With PET-OMat-S (machine-learned potential), we obtain for monoclinic Na$_{2}$MoCl$_{4}$F$_{2}$ [C2/m] an average volume per atom of 22 Å^3/atom.
Calculations on trigonal Co$_{4}$PdNi [P3m1] with PBEsol yield an average volume per atom of 11 Å^3/atom.
With PET-OMat-S (machine-learned potential), we obtain for BaCuCrAs2 [I-4m2] an average volume per atom of 22 Å^3/atom.
With PET-OMat-S (machine-learned potential), we obtain for tetragonal Hf$_{2}$TiSi$_{2}$ [P4/mbm] an average volume per atom of 17 Å^3/atom.
Calculations on monoclinic Bi$_{2}$Si$_{2}$O$_{7}$ [C2/m] with SevenNet-0+D3(BJ) (machine-learned potential) yield an average volume per atom of 14 Å^3/atom.
With PBEsol, we obtain for tetragonal CoPtCu [P4mm] an average volume per atom of 12 Å^3/atom.
With SevenNet-l3i5 (machine-learned potential), we obtain for tetragonal V$_{4}$Al$_{3}$ [I4/mmm] an average volume per atom of 14 Å^3/atom.
Calculations on tetragonal MgLaCu$_{2}$Al [I$\bar{4}$m2] with r2SCAN yield an average volume per atom of 20 Å^3/atom.
With r²SCAN+D3(BJ), we obtain for ZrBr2I2 [C2/c] an average volume per atom of 37 Å^3/atom.
With PET-MAD-S 1.6 (machine-learned potential), we obtain for tetragonal PdTl$_{2}$Br$_{4}$Cl$_{2}$ [I4/mmm] an average volume per atom of 29 Å^3/atom.
Calculations on monoclinic Zn$_{2}$Si$_{2}$P$_{3}$Sb [C2] with PBEsol yield an average volume per atom of 21 Å^3/atom.
With PBEsol, we obtain for VPd3 [Pm-3m] an average volume per atom of 14 Å^3/atom. In the lab, VPd3 (I4/mmm) shows a volume of 14.34 Å³/atom (diffraction).